First-principles data

Q: What does r²SCAN+SOC give for CsCdGaCl6 [P312] (remark: doubtful)?
A: The directional harmonic mean hole mass ⟨1/mh*⟩⁻¹ is 7.590 m_0.

Q: What does LDA give for zinc diphosphide (ZnP2) [Pna21] (remark: doubtful)?
A: The directional harmonic mean hole mass ⟨1/mh*⟩⁻¹ is 0.390 m_0.
In the lab, ZnP2 (P21/c) shows a hole mass of 4.27 m_e (along a, exciton reflectivity and transmission spectra).

Q: What does r²SCAN give for GaZn2NaO4 [I-42m]?
A: The directional harmonic mean hole mass ⟨1/mh*⟩⁻¹ is 0.799 m_0 and the highest phonon frequency at q = 0 for the cell used in the calculation is 652.8 cm⁻¹.

Task: estimate the r²SCAN+rVV10 result for TiZr3N4O2 [Cm] (remark: doubtful).
Answer: directional harmonic mean hole mass ⟨1/mh*⟩⁻¹ 1.580 m_0

Q: What does GGA-PBEsol give for AuAgC2N2S2 [Pmn21]?
A: The directional harmonic mean hole mass ⟨1/mh*⟩⁻¹ is 0.530 m_0 and the highest phonon frequency at q = 0 for the cell used in the calculation is 2149 cm⁻¹.

Q: What does vdW-DF2 give for lead metaantimonate (PbSb2O6) [C2/m]?
A: The directional harmonic mean hole mass ⟨1/mh*⟩⁻¹ is 1.246 m_0.

Q: What does r²SCAN give for K2Rb2OBr2 [I4/mmm] (remark: doubtful)?
A: The directional harmonic mean hole mass ⟨1/mh*⟩⁻¹ is 1.666 m_0.

Task: estimate the r²SCAN result for ScAsS3Se [P1].
Answer: directional harmonic mean hole mass ⟨1/mh*⟩⁻¹ 1.709 m_0

Q: What does MS1 give for Ba2SeS2 [Cmc21] (remark: doubtful)?
A: The directional harmonic mean hole mass ⟨1/mh*⟩⁻¹ is 0.745 m_0.

Task: estimate the GGA-PBEsol result for AgBiOSe [P4/nmm].
Answer: directional harmonic mean hole mass ⟨1/mh*⟩⁻¹ 0.361 m_0, Voigt–Reuss–Hill shear modulus 37.15 GPa, VRH Young's modulus 97.06 GPa, C11 141.9 GPa and C12 78.07 GPa

Q: What does GGA-PBEsol give for Mg2SrAsP [P-3m1] (2/2 superlattice)?
A: The directional harmonic mean hole mass ⟨1/mh*⟩⁻¹ is 0.311 m_0, the Voigt–Reuss–Hill shear modulus is 39.96 GPa, the VRH Young's modulus is 96.25 GPa, the C11 is 108.0 GPa, the C12 is 33.03 GPa and the C13 is 28.13 GPa.

Q: What does r²SCAN give for CdAgKS2 [P2/c]?
A: The directional harmonic mean hole mass ⟨1/mh*⟩⁻¹ is 1.045 m_0.

Q: What does WC give for Mg2PbS3 [P-3m1]?
A: The directional harmonic mean hole mass ⟨1/mh*⟩⁻¹ is 0.396 m_0.

Q: What does LDA give for InCd2NaS4 [I-42m]?
A: The directional harmonic mean hole mass ⟨1/mh*⟩⁻¹ is 0.416 m_0.

Q: What does TASK give for AlGa2AsSe2S [Cm]?
A: The directional harmonic mean hole mass ⟨1/mh*⟩⁻¹ is 0.656 m_0.

Task: estimate the GGA-PBEsol result for Na2TeBr6 [Fm-3m].
Answer: directional harmonic mean hole mass ⟨1/mh*⟩⁻¹ 1.292 m_0

Q: What does TASK give for BaSnS2 [P21/m]?
A: The directional harmonic mean hole mass ⟨1/mh*⟩⁻¹ is 0.718 m_0.

Task: estimate the GGA-PBEsol result for Cd3In3P3SeS2 [Cm].
Answer: directional harmonic mean hole mass ⟨1/mh*⟩⁻¹ 0.142 m_0, Voigt–Reuss–Hill shear modulus 24.49 GPa, VRH Young's modulus 64.94 GPa, highest phonon frequency at q = 0 for the cell used in the calculation 344.0 cm⁻¹, enthalpy of mixing ΔH_mix from the R3m end members CdInPS and CdInPSe -0.143 meV per atom and Hill-averaged Poisson ratio 0.326

Q: What does GGA-PBEsol give for ZnBaAsH [P3m1] (remark: doubtful: two programs disagree under PBEsol)?
A: The directional harmonic mean hole mass ⟨1/mh*⟩⁻¹ is 1.084 m_0.

Task: estimate the r²SCAN result for PdRaO3 [P63mc].
Answer: directional harmonic mean hole mass ⟨1/mh*⟩⁻¹ 1.839 m_0

Q: What does MS1 give for NaLaHf2O6 [R3] (remark: doubtful)?
A: The directional harmonic mean hole mass ⟨1/mh*⟩⁻¹ is 4.434 m_0.

Task: estimate the MS1 result for CaBaLi2Sb2 [P-3m1].
Answer: directional harmonic mean hole mass ⟨1/mh*⟩⁻¹ 0.202 m_0

Task: estimate the r²SCAN result for SrAl2S4 [I422].
Answer: directional harmonic mean hole mass ⟨1/mh*⟩⁻¹ 1.383 m_0

Task: estimate the r²SCAN+D3(BJ)-ATM result for BiYCsH [P3m1] (remark: doubtful).
Answer: directional harmonic mean hole mass ⟨1/mh*⟩⁻¹ 1.169 m_0